Calculated properties

trigonal Al2In4P3As3 (space group P3m1), Si_Al (site 1 of 2), substitution level 1/8 by DFT (PBEsol) (remark: doubtful: the moment doesn't fit the electron count, so bands are partly filled on this k-mesh) => net magnetic moment of the simulation cell (spin only) 0.556 Bohr magnetons, highest spin magnetic moment among all atomic sites 0.098 Bohr magnetons
La3Cu4Al4 (space group I-42m), Co substituting for Cu, 1 in 12 by r2SCAN+rVV10 => electronic density of states near the Fermi level (within about 0.4 eV) 0.582 states/eV per atom
cubic Fe3As (space group Pm-3n), neutral V_Fe, 32-atom supercell by DFT (r2SCAN) => average outward movement of the atoms coordinating the defect site -0.018 Å, maximum host-atom displacement 0.109 Å
monoclinic Sn4Ni2Pd (space group C2/m), (001) face, 10.1 Å thick by hybrid DFT (HSE06) => E_vac − E_F 4.3 eV
trigonal VMo3S6Se2 (space group P3m1), neutral Vac_Mo (site 2 of 3), 36-atom supercell by HSE06+D3(BJ) => electronic density of states near the Fermi level (within about 0.4 eV) 0.137 states/eV per atom, spin polarisation in the vicinity of the Fermi level 36.43 %, net magnetic moment of the simulation cell (spin only) 3.016 Bohr magnetons, highest spin magnetic moment among all atomic sites 1.196 Bohr magnetons
trigonal ordered Hf1.5Zr1.5C2N (space group P-3m1), neutral V_Zr (next to 3 C and 3 N), 36-atom supercell, referenced to the pure elements by hybrid DFT (HSE06) (remark: doubtful: it includes the strain energy of another functional's geometry) => formation energy E_f 7.0 eV
orthorhombic Ga6Co5Mn (space group Immm) by DFT (PBEsol) => lowest ω_opt(Γ) (< 0 if imaginary) 102.9 cm-1
triclinic ordered Cs0.75Rb0.25Se3 (space group P1) by PET-OMat-S (machine-learned potential) => bulk modulus B_0 8 GPa
monoclinic Ga2SeTe2 (space group Cm), Bi_Te, substitution level 1/14 by hybrid DFT (HSE06) => calculated largest energy gap near the Fermi level 1.510 eV, calculated energy gap between occupied and unoccupied states 0.000 eV [experiment: undoped Ga2SeTe2 (defect zincblende, vacancies without long-range order, F-43m): band gap = 1.27 eV (optical transmission and reflectance)]
tetragonal NiPdPtFe (space group I-4m2), (100) face, 3.8 Å thick by BEEF-vdW => E_vac − E_F 5.1 eV
rhombohedral BiLi2NaBr6 (space group R3), neutral V_Li (site 2 of 2), 40-atom supercell by DFT (r2SCAN) => average outward movement of the atoms coordinating the defect site 0.083 Å, maximum host-atom displacement 0.133 Å
ceria (CeO2) (space group Fm-3m), H substituting for O, 1 in 32 by DFT (PBEsol) => net magnetic moment of the simulation cell (spin only) 0.998 Bohr magnetons, highest spin magnetic moment among all atomic sites 0.070 Bohr magnetons
orthorhombic W6PCl17 (space group Imm2), neutral Cl_i, 24-atom supercell, referenced to the pure elements by MS0 (remark: doubtful: it includes the strain energy of another functional's geometry) => formation energy E_f 1.9 eV
orthorhombic V2TaSi6 (space group C222), (001) face, 12.8 Å thick by r2SCAN+SOC => E_vac − E_F 4.3 eV
Ca2HFCl2 (space group P-4m2) by AFQMC => atomization energy per atom 4.234 eV per atom
tetragonal Al3MoNbTi3 (space group P4mm), Ga_Al (next to 4 Al, 4 Nb and 4 Ti), substitution level 1/12 by DFT (r2SCAN) => a-axis lattice constant 3.848 Å, cell length c 8.757 Å, doped-site bond distance d_avg, averaged over the 12 nearest neighbours 2.903 Å, change in average atomic volume -0.124 %